| Crystal | Symmetry | System | Theory | Energy of formation [eV per atom] | experiment |
|---|---|---|---|---|---|
| trigonal Zr3O | P-31m, No. 162 | - | r2SCAN meta-GGA | -1.47 | - |
| rhombohedral Ba9HfSn8O27 | R-3, No. 148 | - | r2SCAN meta-GGA | -2.60 | - |
| cubic PdCuBe2 | Fm-3m, No. 225 | - | r2SCAN meta-GGA | -0.32 | - |
| orthorhombic Ag2CuAsS4 | Pmn2_1, No. 31 | - | r2SCAN meta-GGA | -0.18 | - |
| Re2O5 | P6/mmm | - | r2SCAN meta-GGA | -1.34 | - |
| monoclinic Th2OsGe2 | C2/m, No. 12 | - | r2SCAN meta-GGA | -0.69 | - |
| hexagonal MnRuP | P-62m, No. 189 | - | r2SCAN meta-GGA | -0.66 | - |
| hexagonal NbCl3 | P-62m, No. 189 | - | rev-vdW-DF2 | -1.38 | NbCl3 (phase not stated): formation enthalpy = -139 kcal/mol (298 K) |
| rhombohedral Li3Co2Ge2 | R-3m, No. 166 | no spin | r2SCAN meta-GGA | -0.23 | - |
| tetragonal FeRuAl2 | I4/mmm, No. 139 | - | r2SCAN meta-GGA | -0.47 | - |
| KReO4 | F-43m | - | r2SCAN meta-GGA | -1.96 | KReO4 (I41/a): formation enthalpy = -264.02 kcal/mol (298 K) |
| TlBiF4 | P4/mmm | - | r2SCAN+rVV10 | -2.38 | - |
| orthorhombic KSr2Nb3O10 | Cmcm, No. 63 | - | r2SCAN meta-GGA | -3.06 | - |
| tetragonal LiBiOI2 | P4/nmm, No. 129 | - | rev-vdW-DF2 | -1.12 | - |
| triclinic Rb2Pb2Si4O11 | P-1, No. 2 | - | r2SCAN meta-GGA | -2.54 | - |
| Cs2HfCl6 | Fm-3m | - | r2SCAN meta-GGA | -2.34 | - |
| tetragonal ScZnH | P4/mmm, No. 123 | - | r2SCAN meta-GGA | -0.32 | - |
| hexagonal CsAu | P6_3/mmc, No. 194 | - | r2SCAN+rVV10 | -0.32 | - |
| calcite-type InBO3 | - | - | HSE06 hybrid DFT | -2.14 | - |
| orthorhombic PtGa | Pnma, No. 62 | - | DFT (PBEsol) | -0.64 | PtGa (P213): formation enthalpy = -115 kJ/mol (give or take 0.024, by direct synthesis calorimetry) |
| monoclinic Cs3Zr4Se8 | Pm, No. 6 | - | r2SCAN+rVV10 | -1.62 | - |
| orthorhombic HgF2 | Pnma, No. 62 | - | r2SCAN meta-GGA | -1.60 | HgF2 (Fm-3m): formation enthalpy = -405 kJ/mol (298 K) |
| rhombohedral Cs2NaRhF6 | R-3m, No. 166 | - | r2SCAN+rVV10 | -2.69 | - |
| orthorhombic BaSrMg2Rh | Pmmn, No. 59 | - | r2SCAN meta-GGA | -0.26 | - |